Calculated properties

chalcopyrite AlAgSe2 (space group I-42d, tetragonal) by DFT (r2SCAN) => cell parameter a 6.000 Å, lattice constant c 10.939 Å [experimental value: a = 5.95, c = 10.71 Å (experiment)]
cubic Laves phase Rh2La by revPBE+D3 => cell parameter a 7.569 Å [experimental value: a = 7.64 Å (experimental value quoted from earlier work)]
barium samarium titanium oxide (BaSm2Ti4O12) (space group Pm, monoclinic) by DFT (r2SCAN) => cell parameter a 12.182 Å, b-axis lattice constant 7.621 Å, lattice constant c 22.492 Å, angle between the a and c axes 90.38 °
Cr3Si (space group Pm-3n) by optB86b-vdW => cell parameter a 4.490 Å [experimental value: a = 4.555 Å (A15)]